Ti3PtP2 [Cmcm] by r2SCAN+rVV10 -> calculated density 7.13 g/cm^3, energy above the convex hull of competing phases 89 meV/atom, atomisation energy per atom 5.81 eV/atom, D(EF) 0.70 per eV per atom
Zr3O [C2/m] by DFT (r2SCAN) -> V/N 18.0 A^3/atom; vs measured: Zr3O (R-3c): volume = 17.83 Å³/atom (diffraction)
PtPdNi4 (0 1 0) surface [Pmm2] by DFT (r2SCAN) -> surface energy γ 2.19 J m-2
Mg2V3S5 [C2/c] by DFT (r2SCAN) -> net magnetization 0.00 Bohr magnetons per atom
Al3Pd4Sc [R-3m] by DFT (r2SCAN) -> modulus of elasticity in shear 45 GPa, tensile modulus 122 GPa
MgSO3·5H2O [P1] by hybrid DFT (HSE06) -> theoretical E_gap 6.26 eV
Zn4SiN4 [Pbca] by DFT (r2SCAN) -> calculated density 5.53 g/cm^3, energy above the convex hull of competing phases 30 meV/atom, atomisation energy per atom 3.72 eV/atom
FeMoSi [Cmcm], double counting: fixed, bands: r2scan, kelvin: 600 by r2SCAN+DMFT at 600 K with a fixed double counting, paramagnetic -> PM-state E_gap (DMFT) 0.0 eV, largest long-time local moment (z component, paramagnetic DMFT) 0.70 Bohr magnetons
boron thiophosphate [I-4] by DFT (r2SCAN) -> theoretical minimum direct band gap 2.90 eV; vs measured: BPS4 (alloy, Ibam): band gap = 3.3 eV (UV-vis-NIR spectroscopy)
BeNiMn6Nb4 (10-10) surface [P-3m1], NSP calculation by DFT (PBEsol) -> WF 4.20 eV
HfCa4As4 [P2_12_12_1] by r2SCAN+rVV10 -> theoretical E_gap 1.55 eV
Bi3PbPt4HfSc3 [P-43m] by DFT (r2SCAN) -> formation energy from the elements -0.97 eV/atom
VCdCaO3Te [P2_1] by DFT (r2SCAN) -> formation energy from the elements -2.24 eV/atom
Ti5K2Se8 [P2/m] by DFT (r2SCAN) -> V/N 22.2 A^3/atom
Ta2TiO7 [C2/m] by r2SCANh -> formation energy from the elements -3.15 eV/atom
Ga2Mn3Y [P6/mmm] by DFT (r2SCAN) -> theoretical E_gap 0.00 eV